Computed values

According to r2SCAN meta-GGA, CsN16Sc16 in P-42m, #111 has a volume of 13.4 Å3/atom.

According to r2SCAN+U+rVV10, Ni4O8Sr in R-3m, #166 has a volumetric mass density of 4.55 g/cc and a signed distance to the hull of all other phases (positive above) of 63 meV per atom.

According to r2SCANh, Li3Pr4ScMo8O32 in C2 (remark: 4f levels left out) has a computed bandgap energy of 1.49 eV.

At the r2SCAN+rVV10 level, AsLi2Na in Fm-3m, #225 shows a formation energy from the elements of -0.71 eV per atom.

According to a search for hops corrected in HSE06 (with a learned potential, which alone relaxed some or all structures), hexagonal GeO2 has a 3D migration barrier of interstitial H (HSE06) of 0.30 eV.

According to r2SCAN meta-GGA, MnSe12TiW4(0001) surface in P-6, #174 has a specific surface energy of 0.04 J/m2.

According to HSE06 hybrid DFT, marcasite-type RuP2 in Pnnm has a computed minimum direct band gap of 1.78 eV.

At the r2SCAN meta-GGA level, N6Sr2W2Y in I4/mmm, #139 shows a magnetic moment per atom of 0.00 μB/atom.

At the r2SCAN meta-GGA level, Ca3Ir2(11-20) surface in R-3, #148 shows a specific surface energy of 0.73 J/m2.

According to r2SCAN+rVV10, CrInNbO7 in R-3, #148 has a bulk modulus K of 47 GPa.

According to r2SCAN meta-GGA, PRu2Tb(101) surface in Pnma, #62 has a vacuum work function of 3.00 eV.

At the r2SCAN+U level, AuBCu5Ge5O18 in P1, #1 shows a volumetric mass density of 3.97 g/cc and a signed distance to the hull of all other phases (positive above) of 86 meV per atom.

According to HSE06 hybrid DFT, Be9(SeO5)(SeO4)8 in P1 has a formation energy from the elements of -1.29 eV per atom.

At the r2SCAN+rVV10 level, Y5Ta2O12 in C2/m shows a shear modulus μ of 75 GPa and a Young's modulus of 195 GPa.

According to DD-r2SCANH with spin-orbit coupling, Cu2PaRbS4 in C2/m, #12 has a computed bandgap energy of 2.08 eV.

At the HSE06, as a correction to r2SCAN+rVV10 level, Br8Cl6H8N2S20ThW6(001) surface in P-1, #2 shows a HSE06 ionization potential of 5.23 eV and an electron affinity (EA) from the HSE06 hybrid functional of 2.19 eV.

According to r2SCANh, CsRb11(OCN)12 in C2 has a formation energy from the elements of -1.07 eV per atom.

According to r2SCAN+rVV10, CdMgSe4Zn2 in I-42m, #121 has a magnetic moment per atom of 0.00 μB/atom.

At the r2SCAN+rVV10 level, GeIn4SeTe3 in Pa-3, #205 shows a magnetic moment per atom of 0.00 μB/atom.

According to r2SCAN meta-GGA, LaN3Y2 in P61, #169 has a magnetic moment per atom of 0.00 μB/atom.

According to r2SCAN+rVV10, Ga4Si9P10Te3 in Pm-3 has a volume of 19.3 Å3/atom.

According to r2SCAN meta-GGA, Au2Ba2Ge(010) surface in Immm, #71 has a specific surface energy of 0.38 J/m2.

According to r2SCAN+rVV10, K2HgCdF6 in P21/c has a shear modulus μ of 15 GPa and a Young's modulus of 41 GPa.

According to r2SCAN meta-GGA, CuNb3O12Th2 in C2/c, #15 has a volume of 13.1 Å3/atom.

At the r2SCAN+rVV10 level, CaPdTe in F-43m, #216 shows a shear modulus μ of 32 GPa and a Young's modulus of 84 GPa.

At the r2SCAN meta-GGA level, Au6Si16W9(001) surface in I4/mmm, #139 (terminated at a different atomic plane) shows a vacuum work function of 4.93 eV.

At the r2SCAN meta-GGA level, AsPdPt2 in Cmcm, #63 shows a formation energy from the elements of -0.22 eV per atom.

At the r2SCAN meta-GGA level, Ge3Nb4Sc(112) surface in I4/mcm, #140 shows a specific surface energy of 1.78 J/m2.

At the r2SCAN meta-GGA level, scheelite LuO4P shows a shear modulus μ of 85 GPa and a Young's modulus of 220 GPa. When LuO4P (I41/amd) is measured, the shear modulus is 73.3 GPa (Hill average of elastic constants measured by Brillouin scattering) and the Young's modulus is 192.1 GPa (Hill average of elastic constants measured by Brillouin scattering).

According to HSE06+D3, AlP2Sc in I-42d, #122 has a computed bandgap energy of 2.00 eV.

According to r2SCAN+rVV10, Au18Ba3Rb2 in R-3m, #166 has a Wulff-averaged surface energy of 0.47 J/m2, a largest {hkl} Wulff area fraction of 61 %, a flatness of the crystal's equilibrium form of 3.14, an elongation of the Wulff shape of 1, a sphericity Ψ of the equilibrium particle shape of 0.74 and an energy of formation of a 5 nm nanocrystal of -0.277 eV per atom.

At the r2SCAN+rVV10 level, KPb2BiSe4 in C2/m shows a volumetric mass density of 6.85 g/cc, a signed distance to the hull of all other phases (positive above) of 11 meV per atom and an E_coh of 3.35 eV per atom.